Simulation summary

tetragonal CeRu2Si2 (I4/mmm, No. 139) was studied in r²SCAN, where its a equals 4.202 Å and its c-axis length equals 9.716 Å. Experimentally, it has a = 4.192, c = 9.78 Å (ThCr2Si2 type).
HoPt2 (Fd-3m) was studied in rev-vdW-DF2, where its a equals 7.621 Å. In experiments on it, a = 7.586 Å (diffraction).
C14 HfAl2 (P63/mmc) was studied in r2SCAN+D4, where its a equals 5.221 Å and its c-axis length equals 8.625 Å. When it is measured, a = 5.241, c = 8.674 Å (powder X-ray diffraction).
3R-indium monoselenide was studied in r2SCAN+rVV10, where its a equals 4.019 Å and its c-axis length equals 25.252 Å. Experiment gives it a = 4.001 Å (γ, single crystal).
Within vdW-DF-cx, orthorhombic CuRb2S4V (Fddd, No. 70) is found to have an a of 5.395 Å, a b-axis lattice constant of 13.188 Å and a c-axis length of 23.197 Å. Experimentally, it has a = 5.448, b = 13.31, c = 23.431 Å (293 K, diffraction, on the paper's own axes).
orthorhombic neodymium(III) telluride (Pnma, No. 62) was studied in r2SCAN0, where its a equals 12.306 Å, its b-axis lattice constant equals 4.426 Å and its c-axis length equals 12.061 Å. When Nd2Te3 (Pnma) is measured, a = 12.186, b = 4.387, c = 11.869 Å (153 K, diffraction, on the paper's own axes).
cubic silicon pyrophosphate (Pa-3, No. 205) was studied in r2SCAN+D3, where its a equals 7.639 Å. Experiment gives it a = 7.46 Å (cubic high-temperature form, X-ray powder diffraction).
Within r2SCAN0, NbRh3 (Pm-3m) is found to have an a of 3.834 Å. As measured, it has a = 3.865 Å (L1_2).